Simulation summary

Compound, Space group, Case, Theory, Remark, Volume [Å3/atom], measured
MgBaF₂, "R3̄m, no. 166", -, SOGGA, -, 23, -
Al₅N₂Sb₂P, "Cm, no. 8", -, MACE-MPA-0 (machine-learned potential), doubtful: it relaxed to a cell whose proportions differ from the given one's by over 8%, 18, -
Y2Au2Ga, Cmmm, -, DFT-r2SCAN, -, 22, -
ordered Mg₀.₅Zn₀.₅Sr, "P4/mmm, no. 123", -, MACE-MPA-0 (machine-learned potential), -, 33, -
CrMo2Fe6Si3, Immm, -, DFT-r2SCAN, doubtful: it relaxed to a cell whose proportions differ from the given one's by over 8%, 12, -
YInGaAlAs4, Pm, -, DFT-r2SCAN, -, 27, -
FeK₂GeTe₄, "I4̄2m, no. 121", -, DFT-HSE06, doubtful: the cell isn't fully relaxed, 33, -
PbLaO₂Br, "I4mm, no. 107", -, MACE-MPA-0 (machine-learned potential), -, 23, -
Ti3Ta6MoW2, Immm, -, DFT-r2SCAN, -, 17, -
B2 NiAl, Pm-3m, -, DFT-PBEsol, -, 12, volume 11.96 Å³/atom (diffraction)
HfSnGe2O8, Pmmm, -, r2SCAN+rVV10, -, 11, -
Mg₃MnSe₄, "P4̄2m, no. 111", -, DFT-r2SCAN, -, 26, -
RuKO₃, "P4/mmm, no. 123", -, r2SCAN-L, -, 12, -
Hg₇Se₄Te₃, "R3m, no. 160", -, DFT-r2SCAN, -, 26, -
V5Ni, P2/m, +0.5% biaxial strain in the (001) plane, PET-OMat-S (machine-learned potential), -, 13, -
half-Heusler CoZrSb, -, -, r2SCAN+SOC, -, 19, -
CdCa₂Se₃, "Immm, no. 71", -, vdW-DF3-opt2, -, 26, -
Ba2Mg2AlGa5, C222, -, r2SCAN+D3(BJ)-ATM, -, 23, -
Sn4SiGe5, Imm2, -, DFT-PBEsol, -, 27, -
ordered Sn₂.₅Ge₀.₅Si₂C, "Cm, no. 8", -, DFT-PBEsol, -, 21, -
Rh2CdPb3, Fmmm, -, PET-MAD-S 1.6 (machine-learned potential), -, 24, -
NaInRuH6, P312, -, DFT (LDA), -, 11, -
MgCu2SnSSe3, Cm, -, DFT-PBEsol, -, 23, -
InScAg₂S₄, "I4̄, no. 82", -, r2SCAN+D3(BJ), -, 24, -
Zn₂PdY₃, "P3̄m1, no. 164", -, DFT (LDA), -, 21, -
D022 titanium trialuminide, -, -, DFT (LDA), -, 15, -
ordered FrKBr₁.₅Cl₀.₅, "Pm, no. 6", -, DFT-PBEsol, -, 40, -
PtCa₄, "Pm3̄m, no. 221", -, DFT (LDA), -, 33, -
AlB3P2Sb2, Cmm2, at 6 GPa, DFT (LDA), -, 16, -
germanium selenide (GeSe), "P3m1, no. 156", -, SCAN+rVV10, -, 26, GeSe (Pnma): volume 22.91 Å³/atom (diffraction)
Zn3Hg3Se2S4, Cm, -, HISS, -, 23, -
Co₃FeCa₂Si₄, "C222, no. 21", -, PET-OMat-S (machine-learned potential), -, 15, -